bixbyite-type Tb2O3: calculated and measured properties

Highest zone-center phonon (calculated without LO-TO splitting)
- calculated, r²SCAN: 589 cm⁻¹
- measured: 576.4 cm⁻¹ (C-type cubic bixbyite, Raman scattering)

Static dielectric constant
- calculated, r²SCAN: 13.1
- measured: 13.3 (cubic, bulk value)

Bulk modulus
- calculated, r²SCAN: 153 GPa
- measured: 148 GPa (C-type cubic bixbyite, powder, 300 K, high-pressure XRD)

Electronic dielectric constant
- calculated, HSE06: 3.62
- calculated, r²SCAN: 3.83
- measured: 4.5 (cubic C-type)

Volume
- calculated, r²SCAN: 15.21 Å³/atom
- measured: 15.36 Å³/atom (diffraction)

Formation energy
- calculated, r²SCAN: -3.871 eV/atom
- measured: -1865.2 kJ/mol, or -3.8663 eV/atom (formation enthalpy, cubic, 298 K)
- measured: -1864.4 kJ/mol, or -3.8646 eV/atom (formation enthalpy, C-type, 298 K)
- measured: -1864 kJ/mol, or -3.864 eV/atom (formation enthalpy, C-type)

Density
- calculated, r²SCAN: 7.99 g/cm³
- measured: 7.91 g/cm³
- measured: 7.81 g/cm³ (cubic)